Calculated properties

YTlO3 (space group R32) by PBE → calculated smallest direct gap 1.404 eV
In2GaAl3N6 (space group Cm), +1.5% biaxial strain parallel to (001) by HSE06@PBE → calculated smallest direct gap 2.491 eV
Ga5AlN6 (space group Cm), -1.2% strain applied along the [010] axis by HSE06@PBE → calculated smallest direct gap 3.291 eV
OICl (space group R-3) by PBE0@PBE → calculated smallest direct gap 3.193 eV
BaHgTe2 (space group R-3m) by PBEsol → calculated smallest direct gap 0.195 eV
ice VIII (H2O), [110], [001] shear strain component = +3.6% by PBE+D3 → calculated smallest direct gap 5.649 eV; vs observed: unstrained H2O (ice, P63/mmc): optical gap 7.4 eV (ultraviolet absorption edge)
GaAl2N3 (space group I-4m2) by PBEsol+D3(BJ) → calculated smallest direct gap 3.385 eV; vs observed: GaAl2N3 (alloy, P63mc): band gap 4.87 eV (film, optical transmittance and reflectance)
ordered Hf0.5Ti0.5O2 (space group P2_1) by HSE06 → calculated smallest direct gap 4.093 eV
1T-HfSe2 (space group P-3m1), -3% biaxial strain in the (0001) plane by HSEsol (remark: doubtful: the step to a band edge, which was taken from another method's bands, may not hold here) → calculated smallest direct gap 1.619 eV; vs observed: unstrained HfSe2 (1T, P-3m1): smallest direct gap 2.02 eV (reflectivity)
InGa2AlSb4 (space group Pmm2), -2.4% biaxial strain parallel to (001) by HSE06 → calculated smallest direct gap 0.833 eV
WSeO6 (space group P4mm) by PBE (remark: doubtful: the gap is so narrow that the bands may be crossed or inverted) → calculated smallest direct gap 0.851 eV
ordered WSe1.75Te0.25 (space group Cm), +2.4% biaxial strain parallel to (100) by PBE+D3(BJ) → calculated smallest direct gap 1.065 eV
BaSrTi2O6 (space group R3m), (0001)-plane biaxial strain: +2%, cell clamped out of plane by HSEsol → calculated smallest direct gap 3.711 eV; vs observed: BaSrTi2O6 (alloy, Pm-3m): smallest direct gap 3.96 eV (film, optical transmittance)
ordered Mg0.5Zn0.5O (space group R-3m), +2.4% biaxial strain parallel to (0001) by SCAN → calculated smallest direct gap 3.450 eV; vs observed: Mg0.5Zn0.5O (alloy, P63mc): band gap 4.5 eV (film)
cubic RbGeI3, at a pressure of 2 GPa by HSE06@PBE → calculated smallest direct gap 0.770 eV
M'-YTaO4, +1% biaxial strain parallel to (100) by PBEsol → calculated smallest direct gap 4.366 eV; vs observed: unstrained YTaO4 (C2/c): band gap 5.0 eV (transmittance)
Ga2NbSbO8 (space group Cm) by r2SCAN+D3(BJ) → calculated smallest direct gap 3.439 eV
TiO2 (space group P6_422), (0001)-plane biaxial strain: -3%, cell clamped out of plane by GFN1-xTB (tight binding) → calculated smallest direct gap 3.340 eV; vs observed: unstrained TiO2 (anatase, I41/amd): smallest direct gap 3.5 eV
Sn3S2Se4, sheet by PBE → calculated smallest direct gap 0.880 eV
LuAgS2 (space group I4_1/amd) by HSE06@PBE → calculated smallest direct gap 3.615 eV
Si2CO6 (space group C2) by LDA → calculated smallest direct gap 6.333 eV
La2YAl3O9 (space group Cmmm), +2.4% biaxial strain in the (001) plane by optB88-vdW → calculated smallest direct gap 3.262 eV
SnCdO2 (space group P2_1/m), in the SnZnO2 lattice by LDA (remark: doubtful: the gap is so narrow that the bands may be crossed or inverted) → calculated smallest direct gap 0.949 eV
W3MoO12 (space group P4/mmm), +2% biaxial strain in the (110) plane, other dimensions held by HSE06@PBE → calculated smallest direct gap 1.844 eV